First-principles data

La7Rh3 (space group P63mc), Sr substituting for La (site 2 of 3), 1 in 28 | DFT-HSE06 | theoretical occupied-unoccupied gap 0.000 eV
Mo2GeSi3 (space group P4mm), (110) surface, 9.1 Å film | r2SCAN+rVV10 | DOS within ~0.2 eV of EF 0.403 states/eV per atom
L12 Pt3Ag (space group Pm-3m), Mo substituting for Pt, 1 in 24 | DFT-HSE06 (remark: doubtful) | substitution energy -0.3 eV
FeCo2Pt3Ni2 (space group P4mm), (110) surface, 9.4 Å film | DFT-r2SCAN | surface formation energy 2.2 J/m2
C3HfZr2(10-10) slab (space group P-3m1), 14.2 Å thick | DFT-HSE06 | theoretical bandgap energy 0.0 eV
In3S4 (space group I4_1/amd), Cd substituting for In (CdIn) (6-fold site), sublattice concentration 1/12 | DFT-r2SCAN | substitution energy -0.8 eV
magnesium orthogermanate (space group R-3) | SevenNet-l3i5 (machine-learned potential) | incompressibility 98 GPa; vs observed: Mg2GeO4 (olivine, Pnma): bulk modulus 120 GPa (single crystal, 298 K, adiabatic)
Nb3Au (space group Pm-3n) | DFT-HSE06 | DOS within ~0.4 eV of EF 1.032 states/eV per atom
HfTiS2Se2 (space group Pm), sheet, 2 layers | DFT-PBEsol (remark: doubtful: the gap is so narrow that the bands may be crossed or inverted) | theoretical bandgap energy 0.1 eV
Al2In2N3Sb (space group Pm), Si substituting for N (SiN) (site 3 of 6), sublattice concentration 1/12 | DFT-r2SCAN | DOS within ~0.4 eV of EF 0.117 states/eV per atom
ordered Sc2PSe0.25S0.75 (space group Fmm2) | PET-OMAD-S (machine-learned potential) | transverse elastic wave velocity in the polycrystal 4.051 km/s | θD^el 511.1 K
Ga2ScZn2 (space group I4/mmm) | DFT-r2SCAN | a-axis lattice constant 3.935 angstrom | cell length c 10.86 angstrom | ρ 6.227 g/cm^3 | mean distance to the closest neighbouring atom 2.544 angstrom | smallest interatomic separation 2.353 angstrom
ordered AlAs0.5Sb0.5(11-20) slab (space group P3m1), 4.2 Å thick | DFT-PBEsol | ionization potential 5.5 eV
SiTaV(001) slab (space group Pnma), 11.8 Å thick | HSE12s (remark: doubtful: it includes the strain energy of another functional's geometry) | surface formation energy 3.2 J/m2
AgBSe2 (space group I-42d) | r2SCAN+D3(BJ)-ATM | theoretical minimum direct band gap 2.109 eV
Bi2Ca3Pd4(001) slab (space group C2/m), 8.9 Å thick | DFT-HSE06 | theoretical bandgap energy 0.0 eV
monoclinic double perovskite NbO6ScSr2, Cl substituting for O (ClO) (site 2 of 3), sublattice concentration 1/24 | DD-RSH-CAM (remark: doubtful: the result may have an error that comes from the set-up or the analysis) | theoretical maximum bandgap in the neighbourhood of the Fermi energy 5.017 eV
MoV8(100) slab (space group I4/mmm), 13.4 Å thick | DFT-r2SCAN | surface formation energy 2.7 J/m2
Bi2CoLa4 (space group Cmmm) | HISS+SOC | mean atomic volume 31 Å^3/atom
Cu2ZrTe3 (space group C2/m) | DFT-PBEsol | mean atomic volume 24 Å^3/atom
LaFe2Si (space group R3m), (11-20) surface, 7.8 Å film | HSE12s | magnetic moment per atom 1.3 Bohr magnetons per atom
BaCu2O2 (space group I4_1/amd) | DFT-HSE06 | a-axis lattice constant 5.753 angstrom | cell length c 10.05 angstrom; vs observed: a = 5.722, c = 10.064 Å (diffraction)
germanium selenide (space group P6_3/mmc) | DFT-r2SCAN | mean atomic volume 23 Å^3/atom; vs observed: GeSe (Pnma): volume 22.91 Å³/atom (diffraction)
MoTa12W5 (space group P-1), widely separated impurity pair | DFT-r2SCAN | minimum distance between the two molybdenum atoms 4.628 angstrom